DFT results

DFT-r2SCAN gives Ca2Au12Zn5 (space group R-3m, #166) a formation enthalpy of -0.36 eV per atom. r²SCAN+rVV10 predicts that BaBi2 (space group P2_1/m, #11) has a single-crystal elastic constant C11 of 54.3 GPa, a single-crystal elastic constant C12 of 25.1 GPa, a single-crystal elastic constant C13 of 21.4 GPa, a single-crystal elastic constant C22 of 64.0 GPa, a single-crystal elastic constant C23 of 20.0 GPa and a single-crystal elastic constant C33 of 39.8 GPa. r²SCAN+U gives Eu2VMoO6 (space group P-1, #2) (remark: One compound that might be among its lowest competing phases, Eu4Mo4O11 (from the Materials Project, space group Pbam, with 76 atoms in its primitive cell), went uncalculated, so the energy above the hull may be too low) an energy above the convex hull of 21 meV per atom. DFT-r2SCAN predicts that Sr2Cu7 (space group R-3m, #166) has a Bader volume averaged over Sr sites of 17.9 Å³ and a Bader volume averaged over Cu sites of 16.4 Å³. DFT-r2SCAN gives TaIr2Cu (space group I4/mmm, #139) a formation enthalpy of -0.50 eV per atom. DFT-r2SCAN gives Ta9W (space group P2_1/m, #11) an average Bader charge of Ta of 0.10 e and an average Bader charge of W of -0.89 e. DFT-r2SCAN predicts that LaNiRhSnP (space group P4/nmm, #129) has an optical dielectric constant (real part, 633 nm) of 3.2 and an Im(ε) at 633 nm of 19. DFT-r2SCAN predicts that Mg3Rh3In (space group R-3m, #166) has a main component Vzz of the EFG tensor at Mg of 2.44 ×10²¹ V/m², a Mg-site field-gradient asymmetry parameter of 0.07, a size of the Mg NMR quadrupolar coupling CQ of 11.8 MHz, a frequency of the uppermost Mg NQR line of 3.52 MHz, a main component Vzz of the EFG tensor at Rh of 5.87 ×10²¹ V/m² and a Rh-site field-gradient asymmetry parameter of 0.18. DFT-r2SCAN predicts that CuAu6Al (space group I4/mmm) has a size of the Al NMR quadrupolar coupling CQ of 0.856 MHz and a frequency of the uppermost Al NQR line of 0.257 MHz. DFT-r2SCAN gives YNi4Ga (space group P-6m2, #187) a formation enthalpy of -0.42 eV per atom. r²SCAN+rVV10 gives La2SbSe5 (space group Pbam, #55) an optical dielectric constant (real part, 633 nm) of 14 and an Im(ε) at 633 nm of 8.2. r²SCAN+rVV10 shifted to the HSE06 gap predicts that AgReCl6 (space group C2/m, #12) has a n(0) of 2.65, an optical dielectric constant of 7.01, a refractive index at 589 nm of 2.32, a double refraction at long wavelengths of 0.540, a birefringence Δn at 589 nm of 0.634 and a direct optical absorption onset E_onset at 1 μm⁻¹ of 1.07 eV. r²SCAN+U+rVV10 gives Cs2LiNiCl6 (space group P-3m1) a net spin moment of 0.10 μB/atom. r²SCAN+rVV10 gives C12H6F2N2O4Zn (space group Fdd2, #43) a main component Vzz of the EFG tensor at Zn of -4.14 ×10²¹ V/m², a Zn-site field-gradient asymmetry parameter of 0.95, a size of the Zn NMR quadrupolar coupling CQ of 12.2 MHz, a frequency of the uppermost Zn NQR line of 3.25 MHz, a main component Vzz of the EFG tensor at N of -6.98 ×10²¹ V/m² and a N-site field-gradient asymmetry parameter of 0.16. DFT-r2SCAN predicts that Pd6P (space group P2_1/c, #14) has a Bader volume averaged over Pd sites of 15.8 Å³ and a Bader volume averaged over P sites of 10.4 Å³. DFT-HSE06 predicts that NaBa3OsO6 (space group R-3c, #167) has a calculated smallest direct gap of 2.79 eV.